potassium hexafluoroiridate(IV) (K₂IrF₆) (P3̄m1, no. 164) by r2SCAN meta-GGA (remark: without LO-TO splitting) => top optical phonon 609 cm⁻¹
silver selenite (Ag₂SeO₃) (P2₁/c, no. 14) by r2SCAN meta-GGA (remark: without LO-TO splitting) => top optical phonon 756 cm⁻¹ [expt.: highest zone-centre phonon = 757 cm⁻¹ (powder, Raman)]
F5 K1 Na1 Nb1 O1 (Pna2₁, no. 33) by r2SCAN meta-GGA (remark: without LO-TO splitting) => top optical phonon 955 cm⁻¹ [expt.: F5 K1 Na1 Nb1 O1 (P4/nmm): highest zone-centre phonon = 975 cm⁻¹ (ATR infrared spectroscopy)]
chalcopyrite AgAlSe2 (I-42d) by r2SCAN meta-GGA (remark: without LO-TO splitting) => top optical phonon 360 cm⁻¹
BaLu2O4 (Cmcm) by r2SCAN meta-GGA (remark: without LO-TO splitting) => top optical phonon 599 cm⁻¹
Be1 S2 Zn1 (Cm, no. 8) by r2SCAN meta-GGA (remark: without LO-TO splitting) => top optical phonon 562 cm⁻¹
Cd1 Na1 Sb1 (Pnma, no. 62) by r²SCAN+rVV10 (remark: without LO-TO splitting) => top optical phonon 165 cm⁻¹
Ag1 In2 O6 Sb1 (R3, no. 146) by r2SCAN meta-GGA (remark: without LO-TO splitting) => top optical phonon 654 cm⁻¹
Ag2Mn3V3O12 (C2/c) by r²SCAN+U (remark: without LO-TO splitting) => top optical phonon 873 cm⁻¹
Ga1 S1 Se1 (P1, no. 1) by r²SCAN+rVV10 (remark: without LO-TO splitting) => top optical phonon 399 cm⁻¹
La2 Sr1 Te4 (I4̄2d, no. 122) by r²SCAN+rVV10 (remark: without LO-TO splitting) => top optical phonon 136 cm⁻¹
cadmium germanium nitride (CdGeN₂) (I4̄2d, no. 122) by r2SCAN meta-GGA (remark: without LO-TO splitting) => top optical phonon 785 cm⁻¹